Computed values

AgGaTeS (space group Cc, monoclinic) by r2SCAN+rVV10 → theoretical direct band gap 1.09 eV
LaGeS3 (space group P21/c) by r2SCAN+rVV10 → theoretical direct band gap 2.41 eV
beta-InGaO₃ by HSE06 → theoretical direct band gap 3.49 eV; vs experiment: band gap 3.3 eV (β-Ga2O3 type, approximate)
MnSn₂O₆ (space group P4₂/mnm, tetragonal) by r2SCAN+U → theoretical direct band gap 1.68 eV
In₄As₃P (space group P4̄3m, cubic) by r2SCAN → theoretical direct band gap 0.31 eV
chalcopyrite LiInS2 (space group I-42d) by r2SCAN → theoretical direct band gap 2.71 eV; vs experiment: LiInS2 (orthorhombic wurtzite-type (beta-NaFeO2 type), Pna21): band gap 3.72 eV (single crystal, 80 K, optical absorption edge)
Ag₅Au₃S₄ (space group P1, triclinic) by r2SCAN → theoretical direct band gap 1.32 eV
ZnAl2GeN4 (space group I-42m) by HSE06 → theoretical direct band gap 4.25 eV, bandgap calculated with spin–orbit coupling (SOC) 4.24 eV, D_calc 4.75 g cm⁻³, E_hull (compound itself excluded from the hull) 13 meV/atom
LuMoO₄ (space group C2/c, monoclinic) by HSE06 → theoretical direct band gap 1.58 eV
CsSmZnTe3 (space group Cmcm) by HSE06 (remark: 4f levels left out) → theoretical direct band gap 2.13 eV, bandgap calculated with spin–orbit coupling (SOC) 1.89 eV
antiperovskite Sr₃BiN by r2SCANh → theoretical direct band gap 1.07 eV, bandgap calculated with spin–orbit coupling (SOC) 0.80 eV, D_calc 5.67 g cm⁻³, E_hull (compound itself excluded from the hull) -172 meV/atom; vs experiment: band gap 0.89 eV (powder, diffuse reflectance), optical gap 0.89 eV (at an unstated temperature, by diffuse reflectance, on a powder)
K₃Si(NO₃)F₆ (space group P6₃/mmc, hexagonal) by HSE06 → theoretical direct band gap 5.60 eV
PtSnO4 (space group Cmmm) by HSE06 → theoretical direct band gap 1.49 eV, bandgap calculated with spin–orbit coupling (SOC) 1.67 eV, D_calc 9.20 g cm⁻³, E_hull (compound itself excluded from the hull) 12 meV/atom
Cu₂SnSeS₂ (space group Cc, monoclinic) by HSE06 → theoretical direct band gap 0.58 eV, bandgap calculated with spin–orbit coupling (SOC) 0.58 eV
Rb₂NiO₂ (space group I4/mmm, tetragonal) by r2SCANh → theoretical direct band gap 3.40 eV, bandgap calculated with spin–orbit coupling (SOC) 3.38 eV, D_calc 3.86 g cm⁻³, E_hull (compound itself excluded from the hull) -51 meV/atom
Cu₂CdSnTe₃Se (space group Cm, monoclinic) by HSE06 → theoretical direct band gap 0.61 eV, bandgap calculated with spin–orbit coupling (SOC) 0.45 eV
Ag2BeSnTe4 (space group I-42m) by HSE06 → theoretical direct band gap 0.30 eV
Mg₃Al₂N₄ (space group C2/c, monoclinic) by r2SCANh → theoretical direct band gap 4.21 eV, D_calc 3.15 g cm⁻³, E_hull (compound itself excluded from the hull) 96 meV/atom; vs experiment: Mg3Al2N4 (hexagonal): density 3.05 g/cm³
Hg2ZnTe3 (space group Cc) by HSE06 → theoretical direct band gap 0.58 eV, bandgap calculated with spin–orbit coupling (SOC) 0.28 eV, D_calc 7.11 g cm⁻³, E_hull (compound itself excluded from the hull) 5 meV/atom
Lu(SeO₃)Cl (space group Pnma, orthorhombic) by HSE06 → theoretical direct band gap 6.20 eV, bandgap calculated with spin–orbit coupling (SOC) 6.12 eV, D_calc 5.14 g cm⁻³, E_hull (compound itself excluded from the hull) -58 meV/atom
NiGeO₃ (space group R3̄, rhombohedral) by HSE06 → theoretical direct band gap 4.95 eV, bandgap calculated with spin–orbit coupling (SOC) 4.84 eV, D_calc 6.21 g cm⁻³, E_hull (compound itself excluded from the hull) 25 meV/atom
NiIn7Si4F24 (space group P-42m) by PBE0 → theoretical direct band gap 2.64 eV, D_calc 3.52 g cm⁻³, E_hull (compound itself excluded from the hull) 58 meV/atom
Cd₄ZnS₅ (space group I4̄m2, tetragonal) by HSE06 → theoretical direct band gap 2.28 eV, bandgap calculated with spin–orbit coupling (SOC) 2.25 eV
CaNb₂O₄ (space group Pbcm, orthorhombic) by HSE06 → theoretical direct band gap 2.37 eV, bandgap calculated with spin–orbit coupling (SOC) 2.10 eV
rocksalt tin(II) telluride by HSE06 → theoretical direct band gap 0.17 eV; vs experiment: band gap 0.3 eV (rock-salt, 0 K, direct)
GdBiCr2O8 (space group I-4m2) by HSE06 → theoretical direct band gap 1.19 eV
Sn₂SiS₆ (space group Ibam, orthorhombic) by HSE06 → theoretical direct band gap 2.91 eV, bandgap calculated with spin–orbit coupling (SOC) 2.70 eV
Cs₃NaTe₄ (space group Immm, orthorhombic) by HSE06 → theoretical direct band gap 1.47 eV, bandgap calculated with spin–orbit coupling (SOC) 0.83 eV
PbAu₂F₈ (space group I422, tetragonal) by HSE06 → theoretical direct band gap 4.20 eV
Li2BaSnTe4 (space group I-42m) by HSE06+D3 → theoretical direct band gap 1.15 eV, bandgap calculated with spin–orbit coupling (SOC) 1.14 eV, D_calc 5.21 g cm⁻³, E_hull (compound itself excluded from the hull) 26 meV/atom
beta-BFO by HSE06 → theoretical direct band gap 2.97 eV, D_calc 8.73 g cm⁻³, E_hull (compound itself excluded from the hull) 55 meV/atom; vs experiment: BiFeO3 (rhombohedral R3c): density 8.33 g/cm³ (powder, X-ray density, XRD Rietveld)
ZnSnSbAs (space group Cc) by HSE06 → theoretical direct band gap 0.52 eV, bandgap calculated with spin–orbit coupling (SOC) 0.37 eV